Calculated properties

compound  space group  system  theory  remark  result  measured
La2Sb  I4/mmm  -  DFT-LDA  -  calculated bandgap energy 0.00 eV  band gap = 0 eV (a metal, no gap)
ordered Ge1.5Si1.5N4  #5  -  PET-MAD-S 1.6 (machine-learned potential)  -  cell volume per atom 10.3 Å3/atom  -
SnKO3  #99  -  GGA-PBEsol  -  electronic density of states near the Fermi level (within about 0.2 eV) 0.958 states/eV per atom  -
GeBi2Te4  #166  at a pressure of 4.5 GPa  rev-vdW-DF2  -  unit cell dimension a 4.242 Å; c lattice constant 39.91 Å; D_calc 8.018 g/cc; mean NN distance 2.988 Å; min. Te–1NN distance 2.932 Å; first-shell Te bond distance (max.) 3.194 Å  GeBi2Te4 (trigonal, R-3m) at ambient pressure: a = 4.323 Å, density = 7.512 g/cm³ (calculated from X-ray cell)
Sn4AgAu3  #146  +1% equibiaxial strain in (0001), other strain components zero  GGA-PBE  -  electronic density of states near the Fermi level (within about 0.2 eV) 0.466 states/eV per atom; E_strained − E_unstrained 2.047 meV atom⁻¹; mean in-plane stress (negative in compression) 1.379 GPa  -
ZrHfO4  Cmmm  -  GGA-PBEsol  without LO-TO splitting  maximum zone-center phonon frequency (no LO-TO splitting) 784 cm^-1  -
CoAgB2  Amm2  -  GGA-PBEsol  -  electronic density of states near the Fermi level (within about 0.2 eV) 0.425 states/eV per atom; mean carrier speed at the Fermi energy 2.852 10⁵ m/s  -
Ga3YO6  #146  ε_biax = -3% in the (0001) plane  GGA-PBE  -  effective mass of electrons 0.30 m_e  -
InTe  -  nanosheet  GGA-PBE  -  ionization energy 5.42 eV  -
VWN2  #25  -  SevenNet-l3i5 (machine-learned potential)  without LO-TO splitting  maximum zone-center phonon frequency (no LO-TO splitting) 634 cm^-1  -
BiSbO4  #115  -  GGA-PBE  -  cell volume per atom 13.3 Å3/atom  BiSbO4 (C2/c): volume = 12.86 Å³/atom (293 K, diffraction)
SnCaO2  #160  -  MACE-MPA-0 (machine-learned potential)  -  formation energy -2.04 eV/atom  -
NiPt2Fe  #123  -  RPBE  -  net magnetization 1.11 μ_B/atom  -
Mo3Al  Fm-3m  -  AM05  -  cell volume per atom 15.1 Å3/atom  -
NaCl-type NaI  -  +1% equibiaxial strain in (111), other strain components zero  TPSS  -  effective mass of electrons 0.28 m_e  -
Ni2CuO4  #227  -  DFT-LDA  -  electronic density of states near the Fermi level (within about 0.4 eV) 0.772 states/eV per atom; highest spin moment of any atom 0.000 μB  -